Within HSE06 with independent particles, Cu2S4SiZn (Pmn21, orthorhombic) is found to have an electronic contribution to the relative permittivity from HSE06 bands at the independent-particle level of 5.78 and an α_HSE06(248 nm) of 54.32 per μm.
Within r²SCAN, W5Ge3 (I4/mcm) is found to have an E_form of 0.39 eV per atom.
SrSc2O4 (strontium scandium oxide) (Cmcm, orthorhombic) was studied in PBE0, where its electronic part of the relative permittivity (ε_el) equals 3.91, its lowest optical phonon frequency ω_opt(Γ) equals 96 1/cm and its highest zone-centre phonon wavenumber with the longitudinal-optical (LO) correction equals 710 1/cm.
Within r²SCAN+U, α-CuGaO2 is found to have a Γ_4ph/Γ_total of heat-carrying phonons at 300 K (r2SCAN+U, BTE) of 13.9 %.
Within r²SCAN, the (110) surface plane of Sr2IrO4 (strontium iridium oxide) (I4/mmm, tetragonal) is found to have a surface energy γ of 1.00 J/m^2.
Ho2Ge2O7 (Fd-3m) was studied in r²SCAN, where its bulk elastic modulus equals 223 GPa.
The (010) surface plane of LaMnSi2 (lanthanum manganese silicide) (Cmcm, orthorhombic) was studied in r²SCAN, where its surface energy γ equals 1.47 J/m^2.
Within r²SCAN, Nd3ZnO (Cmcm) is found to have a r2SCAN electron-phonon resistivity at 300 K in the lowest-resistivity direction of 83.73 μΩ cm.
Mg2TaN3 (magnesium tantalum nitride) (Cmc21, orthorhombic) was studied in PBE0, where its E_form equals -1.14 eV per atom.
ScNiSi (scandium nickel silicide) (Pnma, orthorhombic) was studied in r²SCAN, from the optical spectrum, where its plasma frequency of the conduction electrons equals 3.38 eV.
Within HSE06 with independent particles, at long wavelengths, Rb2KMoCl6 (Fm-3m) is found to have a static-limit birefringence Δn(0) at the HSE06 independent-particle level of 0.001 and a static refractive index (HSE06, independent-particle approximation) of 1.65.
Cs3KS4 (Pmm2) was studied in r²SCAN+rVV10, where its net magnetization equals 0.00 μ_B/atom.
Bi2OSe2 (P4/nmm, tetragonal) was studied in AMSET without the carriers' screening of phonons (r²SCAN's bands fitted to HSE06's, with spin-orbit coupling), where its n-type carrier mobility at 600 K computed with AMSET equals 93 cm²/Vs, its AMSET power factor at 600 K and optimal electron doping equals 17.4 μW/(cm K²), its n-type Seebeck coefficient S (10¹⁹ cm⁻³, 600 K, AMSET) equals -282 μV/K, its maximum figure of merit zT under electron doping at 600 K using an assumed lattice thermal conductivity equals 0.71, its μ_e (AMSET, 600 K, second-best axis) equals 140 cm²/Vs and its Fröhlich scattering rate for electrons in the pristine material at 600 K equals 126.7 per ps.
Ga4Se3S (P63mc) was studied in Boltzmann equation in r²SCAN+rVV10, where its proportion of κ_L due to wave-like phonon tunnelling at 300 K (Boltzmann equation, r2SCAN) equals 0.26 %, its ratio of maximum to minimum directional lattice thermal conductivity at 300 K from the Boltzmann transport equation with the r2SCAN functional equals 26.83, its smallest principal value of the lattice thermal conductivity tensor at 300 K from the Boltzmann transport equation with r²SCAN equals 0.94 W/m-K, its mean fractional phonon linewidth at T = 300 K from r²SCAN Boltzmann transport calculations equals 0.68 % and its average κ_L at 300 K (BTE, r2SCAN) equals 17.11 W/m-K.
GdNpTe4 (gadolinium neptunium telluride) (Imm2, orthorhombic) was studied in r²SCAN, where its bulk elastic modulus equals 46 GPa.
Within r²SCAN, La16Ni8O33 (lanthanum nickel oxide) (I-4, tetragonal) is found to have a G of 69 GPa and a Young's modulus of 175 GPa.
Within r²SCAN+DMFT at 600 K, paramagnetic, with an assumed rate for phonons, AlTi3N2 (P63/mmc) (remark: with mostly assumed scattering) is found to have a DMFT resistivity at 600 K of 96 μΩ cm and a thermopower at 600 K from DMFT of 7.3 μV/K.
Within the Boltzmann equation for a metal (r²SCAN, scaled by Ziman's formula, with PBEsol's spin-orbit correction), TaV2C2 (R-3m) is found to have a resistivity due to phonon scattering at 77 K, calculated with Ziman's formula of 1.32 μΩ cm.
Within r²SCAN with the coupling to phonons, Mg2RuSi2 (magnesium ruthenium silicide) (C2/m, monoclinic) is found to have a r2SCAN electronic specific heat coefficient γ, including any spin-orbit correction of 5.91 mJ/(mol K²).
Ti4VGe3 (titanium vanadium germanide) (I4/mcm, tetragonal) was studied in r²SCAN, where its mass per unit volume equals 6.20 g/cc, its energy above the convex hull of competing phases equals 20 meV atom⁻¹, its E_coh equals 5.08 eV per atom and its density of states at the Fermi level equals 0.54 per eV per atom.
Within r²SCAN, Heusler Co2HfSn (Fm-3m, cubic) is found to have a width of the spectral range with hyperbolic behavior of 0.00 eV, a C* value in CIELAB colour space of 4, a L* of 76.2, a colour coordinate a* of 2, a b* of 4 and a smallest principal value of ħω_p of 3.26 eV.
Within GGA-PBEsol, the (010) surface of BaZn2O3 (Cmc21) is found to have an ionization potential (IP) of 4.72 eV.
The (221) surface plane of β-AlNi (spin-restricted) was studied in r²SCAN, where its surface energy γ equals 2.11 J/m^2.
SrCa2WN4 (Pbca) was studied in r²SCAN, where its mean atomic volume equals 16.7 Å^3/atom. Experimentally, it has a volume of 16.82 Å³/atom (diffraction).
Within r²SCANh, BaBr2O6 (Fdd2, orthorhombic) is found to have a mean atomic volume of 18.0 Å^3/atom. Experiment gives BaBr2O6 (C2/c) a volume of 17.99 Å³/atom (diffraction).
Within r²SCAN, the Cu-Ga compound Cu3Ga (P63/mmc, hexagonal) is found to have a ħω_p (r²SCAN) of 8.23 eV, a r2SCAN square-wire resistivity ρ (w = 8 nm, T = 300 K) of 12.6 μΩ cm, a phonon-limited resistivity at 77 K from the Ziman formula (r2SCAN) of 0.80 μΩ cm, a Drude mean free time of electrons at 300 K from the r2SCAN functional of 14.6 fs, a temperature coefficient of the phonon-limited resistivity at 300 K in r2SCAN of 0.358 % per K and a maximum-to-minimum directional resistivity ratio from the r²SCAN functional of 1.41.
cubic double perovskite AlNbO6Sr2 was studied in r²SCAN0, of the electrons alone, at long wavelengths, where its birefringence equals 0.000 and its refr. index equals 1.960.
Within r²SCAN, the (001) surface plane of AgAl5Se8 (silver aluminum selenide) (P-42m, tetragonal) is found to have a surface energy γ of 0.26 J/m^2.
Within r²SCAN, the Ti-Re compound Ti3Re (Immm, orthorhombic) is found to have a mass per unit volume of 8.45 g/cc, an energy above the convex hull of competing phases of -20 meV atom⁻¹, an E_coh of 5.67 eV per atom and a density of states at the Fermi level of 0.95 per eV per atom.
CaGa2P2 (calcium gallium phosphide) (P63/mmc, hexagonal) was studied in r²SCAN, where its computed band gap E_g equals 0.45 eV.
The (10-1) surface of Ba3Zn2As4 (C2/m) was studied in r²SCAN+rVV10, where its surface energy γ equals 0.72 J/m^2.
Within a calculation of effective masses (r²SCAN on HSE06+D3's structure, without spin-orbit coupling), BrGeI (P3m1, trigonal) is found to have a ⟨m_h*⟩ of 1.20 m_e, a minimum eigenvalue of the hole effective-mass tensor of 1.06 m_e, an effective hole mass m_h* along the direction of largest mass of 1.29 m_e, a hole density-of-states effective mass of 4.54 m_e, a splitting between the top two valence bands at the VBM of 1.00 eV and a smallest energy separation to the next band among states near the valence band maximum of 0.88 eV.